Computed values

When GeBi2Se2Te2 [R-3m] (2 GPa) is calculated with r²SCAN+rVV10, the cell volume per atom is 27.0 Å³ per atom.
When BiO2 [I41/amd] is calculated with MS-B86bl, the cell volume per atom is 18.0 Å³ per atom. As measured, BiO2 (P21/m) has a volume of 23.80 Å³/atom (298 K, diffraction).
We ran PET-OMat-S (machine-learned potential) on PdAgZnIn [F-43m] (remark: without LO-TO splitting) and found that its highest-frequency Γ mode without LO–TO splitting is 145 cm-1.
When hexagonal LiO (initially P63/mmc) is calculated with DFT-r2SCAN, the formation energy is -1.60 eV atom⁻¹. Experiment gives LiO (P63/mmc) a formation enthalpy of -151.2 kcal/mol for Li2O2 (298 K).